Calculated properties

Compound	Space group	experimental value	Theory	Remark	Result
MgFe2PdO6	R3	-	DFT-HSE06	-	calculated minimum direct band gap 2.83 eV; calculated density 5.52 g/cm³; energy relative to competing phases 72 meV per atom
Ca3AlSb3	Pnma	band gap 0.65 eV	DFT-HSE06	-	calculated minimum direct band gap 0.80 eV
ilmenite cadmium metatitanate	-	CdTiO3 (R-3): band gap 3.98 eV (film, 125.07 nm, UV-Vis transmission)	DFT-HSE06	-	calculated minimum direct band gap 4.76 eV
Sr2Ge3O8	P2_1/c	-	r²SCAN0	-	calculated minimum direct band gap 6.11 eV; calculated density 4.42 g/cm³; energy relative to competing phases 35 meV per atom
Ca4Nb2O9	P-3c1	-	DFT-HSE06	-	calculated minimum direct band gap 5.61 eV
lithium cobalt(II) phosphate (LiCoPO4)	Cc	LiCoPO4 (Pnma): optical gap 4.6 eV (powder, main absorption edge in diffuse reflectance)	r²SCAN+U	-	calculated minimum direct band gap 4.15 eV
MgZn2Se3	Cc	-	r²SCANh	-	calculated minimum direct band gap 2.90 eV; calculated fundamental gap including spin–orbit effects 2.78 eV; calculated density 4.55 g/cm³; energy relative to competing phases 12 meV per atom
Nd5V2O12	C2/m	-	DFT-r2SCAN	4f levels left out	calculated minimum direct band gap 0.94 eV
cobalt blue (CoAl2O4)	-	density 4370 kg/m³ (291 K); CoAl2O4 (Fd-3m): band gap 3.9 eV (powder, nanostructure, diffuse reflectance)	DFT-HSE06	-	calculated minimum direct band gap 5.20 eV; calculated density 4.43 g/cm³; energy relative to competing phases -60 meV per atom
AgZnGaTe3	I-42d	-	DFT-HSE06	-	calculated minimum direct band gap 1.33 eV; calculated fundamental gap including spin–orbit effects 1.07 eV
SrDy2O4	Fd-3m	-	DFT-HSE06	4f levels left out	calculated minimum direct band gap 5.34 eV
BaErAgS3	C2/m	-	DFT-HSE06	4f levels left out	calculated minimum direct band gap 1.92 eV
ScInTe3	Cmc21	-	DFT-HSE06	-	calculated minimum direct band gap 1.39 eV
ν-dysprosium orthoborate	P-1	-	DFT-HSE06	4f levels left out	calculated minimum direct band gap 7.27 eV; calculated fundamental gap including spin–orbit effects 7.25 eV
ZnAl2GeN4	Pmn2_1	-	DFT-HSE06	-	calculated minimum direct band gap 4.46 eV
MnZr2O6	C2/m	-	r²SCAN+U	-	calculated minimum direct band gap 1.31 eV